## Y-Mn-Fe compound Y$_2$Mn$_6$Fe$_{11}$ in R-3m
GGA-PBE results
net moment: 1.1 μB/atom

## CaCu5-type Co$_5$Y, -1% isotropic strain within the (0001) plane
vdW-DF-C09 results
net moment: 1.1 μB/atom
measured: unstrained Co5Y (CaCu5 type, P6/mmm): saturation moment per atom = 1.37 μB (1.4 K)

## ErV2CoH6 in Amm2
PET-OMat-S (machine-learned potential) results
remark: not the ground state
energy of formation: -0.2 eV/atom

## zirconium tantalum carbide (ZrTa$_4$C$_5$) in R-3m, (0001)-plane biaxial strain: +3%, cell clamped out of plane
PET-OMAD-S (machine-learned potential) results
energy relative to the unstrained cell: 38.64 meV/atom
mean in-plane stress, positive in tension: 17.36 GPa

## Mo$_2$W$_2$STe$_7$ in Pm, +2% strain along [100], no Poisson relaxation
r²SCAN results
calculated smallest direct gap: 0.802 eV

## Sc2GaAlO6 in Cm, at 7.5 GPa
PBE0 results
calculated band gap: 6.5 eV

## Si2CGe in P3m1
PET-MAD-S 1.6 (machine-learned potential) results
remark: doubtful: it includes the strain energy of another functional's geometry
energy of formation: 0.3 eV/atom

## cuprite copper(I) oxide, under 2 GPa
rigid-ion Morse (force field) results
volume: 13 Å³/atom
measured: Cu2O (Pn-3m) at ambient pressure: volume = 12.97 Å³/atom (diffraction)

## mercury zinc telluride (HgZn$_4$Te$_5$) in I-4
r²SCAN results
volume: 30 Å³/atom

## indium aluminum antimonide (InAlSb$_2$) in P-4m2, under 8 GPa
r²SCAN results
volume: 29 Å³/atom

## Ag-Pb-Sn compound AgPb$_2$Sn$_2$ in Ccc2
PET-OMAD-S (machine-learned potential) results
lowest optical phonon at the zone centre (negative if imaginary): 17.15 cm⁻¹

## InBiO$_2$Te in I4mm
SevenNet-l3i5 (machine-learned potential) results
remark: without LO-TO splitting
top optical phonon: 454 cm-1

## Hf-Zn-Sn compound Hf$_4$ZnSn in C2/m
GGA-PBEsol results
calculated band gap: 0.0 eV

## V-W compound V$_2$W$_3$ in C2/m, ε_[001] = +2.4%, uniaxial
GGA-PBEsol results
volume: 15 Å³/atom

## Ta2Nb2AsP3 in Cm, -2.4% biaxial strain in the (010) plane
GGA-PBEsol results
longest distance from Nb to its first shell of neighbours: 2.549 Å
strain normal to the (010) plane: 2.127 %

## tantalum niobium phosphide (TaNbP$_2$) in P3m1
PET-MAD-S 1.6 (machine-learned potential) results
lowest optical phonon at the zone centre (negative if imaginary): -61.76 cm⁻¹